Q: What does BEEF-vdW give for double perovskite WCoCa2O6?
A: The max. atomic spin moment ms is 2.587 μB.

Q: What does HSE06 give for monoclinic pentavanadium octasulfide (C2/m, monoclinic) (remark: doubtful: the run may have ended in a false, metastable or unconverged electronic or spin state)?
A: The max. atomic spin moment ms is 2.029 μB.
Measurements on it find an ordered moment of 1.5 μB (for V, neutron diffraction).

Q: What does r2SCAN+rVV10 give for NaLi2CrO4 (I-42m)?
A: The max. atomic spin moment ms is 0.838 μB.

Q: What does WC give for tetragonal FeCsF4 (P4/nmm, tetragonal) (remark: not the ground state)?
A: The max. atomic spin moment ms is 4.191 μB.

Q: What does r2SCAN give for monoclinic GaInMo2O8 (C2, monoclinic)?
A: The max. atomic spin moment ms is 0.863 μB.

Task: estimate the LDA+U result for trigonal PbMnTeO6 (11-20) (P312, trigonal) (t_film = 10.2 Å) (remark: not the ground state).
Answer: max. atomic spin moment ms 3.012 μB

Task: estimate the r2SCAN+rVV10 result for indium substituting for magnesium (InMg) in cubic MnMgRb2F6 (Fm-3m, cubic) (sublattice concentration 1/4).
Answer: max. atomic spin moment ms 4.452 μB

Q: What does LDA give for cubic Al2MnV (110) (F-43m, cubic) (t_film = 16.6 Å)?
A: The max. atomic spin moment ms is 1.893 μB.

Q: What does r2SCAN give for iridium substituting for niobium (IrNb) (6-fold site) in Dion–Jacobson layered perovskite Nb3Sr2CsO10 (sublattice concentration 1/6) (remark: doubtful)?
A: The max. atomic spin moment ms is 0.888 μB.

Task: estimate the r2SCAN result for nitrogen substituting for oxygen (NO) (3-fold site) in triclinic H2PbAlO2F3 (P-1, triclinic) (sublattice concentration 1/8) (remark: doubtful: the result may have an error that comes from the set-up or the analysis).
Answer: max. atomic spin moment ms 0.274 μB

Q: What does PBEsol+SOC give for rhombohedral RuLi2Br6 (R-3, rhombohedral)?
A: The max. atomic spin moment ms is 1.293 μB and the largest single-atom μ_orb (magnitude) is 0.270 μB.

Task: estimate the PBEsol result for orthorhombic samarium oxyfluoride (001) (Pnma, orthorhombic) (t_film = 3.4 Å).
Answer: max. atomic spin moment ms 4.909 μB

Task: estimate the rVV10 result for monoclinic MnAt2 (C2/m, monoclinic).
Answer: max. atomic spin moment ms 4.484 μB

Q: What does N12 give for CrAlF6 (R-3)?
A: The max. atomic spin moment ms is 2.760 μB.

Task: estimate the r2SCAN+rVV10 result for manganese substituting for niobium (MnNb) in 2H-niobium disulphide (sublattice concentration 1/8).
Answer: max. atomic spin moment ms 2.615 μB

Q: What does HSE06+SOC give for hexagonal CoKCl3 (P63/mmc, hexagonal)?
A: The max. atomic spin moment ms is 2.672 μB and the largest single-atom μ_orb (magnitude) is 0.187 μB.

Q: What does r2SCAN give for tetragonal IrRb4O4 (I4/m, tetragonal) (remark: not the ground state)?
A: The max. atomic spin moment ms is 1.366 μB.

Task: estimate the HSE06 result for a neutral sodium antisite on the tin site (NaSn) in cubic Sn12SrNa10 (I-43m, cubic) (46-site supercell) (remark: doubtful: the result may have an error that comes from the set-up or the analysis).
Answer: max. atomic spin moment ms 0.101 μB

Q: What does r2SCAN give for orthorhombic barium cobaltite (100) (Cmcm, orthorhombic) (t_film = 11.4 Å)?
A: The max. atomic spin moment ms is 2.001 μB.

Task: estimate the r2SCAN result for beta-BFO (100) (t_film = 5.5 Å) (remark: not the ground state; doubtful: the result may have an error that comes from the set-up or the analysis).
Answer: max. atomic spin moment ms 3.859 μB

Task: estimate the LDA result for a neutral Ga-on-P antisite (site 3 of 6) in In2Ga2P3As (Pm) (32-atom cell).
Answer: max. atomic spin moment ms 0.000 μB

Q: What does PBEsol give for tantalum substituting for hafnium (TaHf) in tetragonal HZO (P-4m2, tetragonal) (12.5% Ta doping, +1.2% biaxial strain in the (001) plane) (remark: doubtful)?
A: The max. atomic spin moment ms is 0.509 μB.

Task: estimate the r2SCAN+rVV10 result for a neutral vacant niobium site (VNb) in cubic NbFeF6 (Fm-3m, cubic) (32-site supercell) (remark: doubtful: the result may have an error that comes from the set-up or the analysis).
Answer: max. atomic spin moment ms 3.791 μB

Task: estimate the HSE06 result for tetragonal EuLi2GeS4 (100) (I-42m, tetragonal) (t_film = 6.5 Å).
Answer: max. atomic spin moment ms 6.925 μB